Calculations on Li3PS4 in #31 with r2SCAN+rVV10 yield a bulk modulus of 36 GPa. With PBEsol, we obtain for ScNb5C6 in C2/m a bulk modulus of 297 GPa. Calculations on V2CoB3 in Cmcm with r2SCAN yield a bulk modulus of 274 GPa. Calculations on G-type Pr2Si2O7 with r2SCAN yield a bulk modulus of 92 GPa. Calculations on SrBi4Nb2O11Te in #26 with r2SCAN yield a bulk modulus of 64 GPa. With r2SCAN, we obtain for CaMg3Ti4O12 in #146 a bulk modulus of 168 GPa. Calculations on CrAlP in #107 with r2SCAN+rVV10 yield a bulk modulus of 172 GPa. With r2SCAN, we obtain for Sc2MgTiB4N2 in #166 a bulk modulus of 187 GPa. Calculations on Na2NiO2 in #36 with r2SCAN+U yield a bulk modulus of 83 GPa. Calculations on Cu4ZnPt3O8 in #12 with r2SCAN+U yield a bulk modulus of 174 GPa. Calculations on Hg3As2S6 in P-3 with r2SCAN+rVV10 yield a bulk modulus of 14 GPa. Calculations on Nb6V3O11 in #164 with r2SCAN+U yield a bulk modulus of 212 GPa. With r2SCAN, we obtain for CaGaB2O5(OH) in #33 a bulk modulus of 90 GPa. With r2SCAN+rVV10, we obtain for KNaTeS2 in #36 a bulk modulus of 24 GPa. With r2SCAN, we obtain for ZnInAlO4 in #63 a bulk modulus of 176 GPa. With r2SCAN+rVV10, we obtain for MgMnS2 in #31 a bulk modulus of 39 GPa. Calculations on Y2SnTe4 in R-3m with r2SCAN+rVV10 yield a bulk modulus of 29 GPa. With PBEsol, we obtain for ZrSiO4 in #141 a bulk modulus of 220 GPa. Experimentally, ZrSiO4 (I41/amd) has a bulk modulus of 224.5 GPa (single crystal, isothermal). With r2SCAN+rVV10, we obtain for half-Heusler HfCoBi in #216 a bulk modulus of 141 GPa. Calculations on Ba2TaVO6 in #139 with r2SCAN+U yield a bulk modulus of 168 GPa. Calculations on ScTi4N4 in I4/m with r2SCAN yield a bulk modulus of 226 GPa. With r2SCAN+rVV10, we obtain for Ni3PdIn4 in P-6m2 a bulk modulus of 121 GPa. With r2SCAN, we obtain for MgBe3O4 in #215 a bulk modulus of 191 GPa. Calculations on NdNiGe2 in #63 with r2SCAN yield a bulk modulus of 106 GPa. With r2SCAN, we obtain for Tl3InSb2Te2Se4 in #12 a bulk modulus of 34 GPa. With r2SCAN, we obtain for Re5RuB12 in #189 a bulk modulus of 347 GPa. With r2SCAN, we obtain for Pb2Ce2N2Se3 in R-3m a bulk modulus of 74 GPa. With r2SCAN, we obtain for Y5HfN6 in #12 a bulk modulus of 186 GPa. With r2SCAN, we obtain for Ga3Rh5O12 in #146 a bulk modulus of 240 GPa. Calculations on Pb3SbF9 in #129 with r2SCAN+rVV10 yield a bulk modulus of 50 GPa. Calculations on LiAlSi7As2 in #164 with r2SCAN yield a bulk modulus of 65 GPa. With r2SCAN, we obtain for Hf3O2 in #167 a bulk modulus of 201 GPa.